Calculated properties

Formula, Space group, Functional, Remark, Formation energy [eV/atom], experimental value
GdIr4C4, #86, PBE+U, -, 0.32, -
YCu6Al6, #71, DFT-r2SCAN, doubtful: it includes the strain energy of another functional's geometry, -0.39, -
CoFe7B4, #35, vdW-DF-cx, doubtful: it includes the strain energy of another functional's geometry, -0.38, -
LaCo9Pt2, #127, DFT-PBE, -, -0.13, -
cubic trisilicon tetranitride, -, DFT-PBE, -, -1.09, "formation enthalpy = -776 kJ/mol (powder, oxide melt drop solution calorimetry)"
HFeO2, #63, WC, not the ground state; doubtful: it includes the strain energy of another functional's geometry, -1.21, "formation enthalpy = -549.6 kJ/mol (powder, 298.15 K, acid-solution calorimetry)"
GePbCSn, #156, WC, doubtful: it includes the strain energy of another functional's geometry, 0.77, -
Ni2Pt, #71, PET-OMat-S (machine-learned potential), -, -0.08, -
Al2Rh, P4/mmm, DFT-r2SCAN, doubtful: it includes the strain energy of another functional's geometry, -0.75, -
LiZn2O3, C2/c, DFT-PBE, doubtful: it includes the strain energy of another functional's geometry, -1.30, -
Ti6Ni16Si7 G-phase, -, DFT-PBE, -, -0.70, -
In3Ag5, #6, DFT-PBEsol, -, -0.02, -